Sc3Ag3VTe8 [R-3m] was studied in PBEsol, where its density equals 6.449 g/cm³, its mean distance to the nearest neighbour equals 2.842 Å, its lattice constant a equals 7.978 Å, its lattice constant c equals 21.44 Å and its mean distance from the Te site to its first shell of neighbours equals 2.896 Å.
ordered KSbS0.5Se1.5 [P1] (at 4 GPa) was studied in HSE06, where its lattice constant a equals 6.040 Å, its lattice constant b equals 6.199 Å, its lattice constant c equals 6.996 Å, its density equals 4.530 g/cm³, its mean distance to the nearest neighbour equals 2.655 Å and its shortest distance from Sb to its first shell of neighbours equals 2.419 Å.
Sc5Ag4In [P4/mmm] was studied in TPSS, where its density of states within about 0.2 eV of the Fermi level equals 0.864 states/eV per atom.
Co2Pd2Pt [I4mm] was studied in r2SCAN, where its volume equals 13.5 Å³/atom.
Y4Ni3Pt [P4/mmm] was studied in MACE-MPA-0 (machine-learned potential), where its formation energy equals -0.58 eV/atom.
Ag2CdGeTe3S [P1] (P1 order with 67% unlike pairs) was studied in HSE06, where its lattice constant a equals 6.261 Å, its lattice constant b equals 6.327 Å, its lattice constant c equals 7.412 Å, its density equals 5.659 g/cm³ and its mean distance to the nearest neighbour equals 2.512 Å.
Sc4H11F [Cm] was studied in PBEsol, where its volume equals 7.5 Å³/atom.
CaAg2Si2 [I4/mmm] (+2.4% biaxial strain in the (100) plane, other dimensions held) was studied in PBEsol, where its density of states within about 0.2 eV of the Fermi level equals 0.288 states/eV per atom, its energy relative to the unstrained cell equals 14.08 meV/atom and its mean in-plane stress, positive in tension equals 4.735 GPa.
Cr2GaC MAX phase [P6_3/mmc] ((0001)-plane biaxial strain: -3%) was studied in PBEsol, where its density of states within about 0.2 eV of the Fermi level equals 0.721 states/eV per atom, its energy relative to the unstrained cell equals 22.14 meV/atom and its mean in-plane stress, positive in tension equals -11.76 GPa.
rocksalt NaCl [Fm-3m] ((110)-plane biaxial strain: +2.25%) was studied in PET-OMAD-S (machine-learned potential), where its volume equals 22.7 Å³/atom. Experiment gives unstrained NaCl (Fm-3m) a volume of 21.99 Å³/atom (293 K, diffraction).
Within r2SCAN, In2SiO5 [Pnma] is found to have a formation energy of -2.27 eV/atom.
ordered NaLiMg0.5Zn0.5Te2 [Cm] (uniaxially strained by +3.6% along [010]) was studied in BLYP, where its electron effective mass equals 0.17 m_e.
Zr5Mo2 [I4/mmm] was studied in PBEsol, where its bulk modulus equals 122 GPa.
Within r2SCAN, chalcopyrite MgSiAs2 is found to have an onset of strong absorption (10 per μm) of 2.611 eV, a reflectance at 589 nm of 31.26 %, a refractive index at 589 nm of 3.536, an extinction coefficient at 589 nm of 0.007, a refractive index at 193 nm of 1.617 and an extinction coefficient at 193 nm of 2.451.
Within r2SCAN, Zr2PtNi3Si4 [P-4m2] is found to have a lattice constant a of 3.885 Å, a lattice constant c of 9.347 Å, a density of 7.838 g/cm³ and a mean distance to the nearest neighbour of 2.391 Å.
Within EAM (force field), Co3PtNi2 [I4_1/amd] ((001)-plane biaxial strain: +2.4%) is found to have a volume of 11.5 Å³/atom.
BiVCl6 [R-3] (uniaxially strained by +1% along [0001]) was studied in HSE06, where its magnetic moment equals 0.25 μB/atom.
Within HSE06, H6FeO3F3 [R3m] (remark: not the ground state) is found to have a largest spin moment on one atom of 4.349 μB.
Within r2SCAN, V2Co4PtGeSi4 [I4mm] (at 7.5 GPa) is found to have a density of states within about 0.4 eV of the Fermi level of 0.397 states/eV per atom, a spin polarisation near the Fermi level of 25.43 % and a largest spin moment on one atom of 0.720 μB.
Within PET-MAD-S 1.6 (machine-learned potential), Ga2Al4P3Sb3 [Pmm2] is found to have a bulk modulus of 63 GPa.
Within rVV10, C2HCl5 [Pnma] is found to have an electron effective mass of 2.02 m_e.
Within HSE06+D3, CH3F2NOS [P-1] ((100)-plane biaxial strain: +1%) is found to have a calculated band gap of 6.96 eV.
Within r2SCAN, ScAl6BN8 [P3m1] is found to have a formation energy of -1.43 eV/atom.
ordered Hg0.4Mg0.6S0.8Se0.2 [R3m] was studied in SevenNet-0 (machine-learned potential), where its formation energy equals -0.86 eV/atom.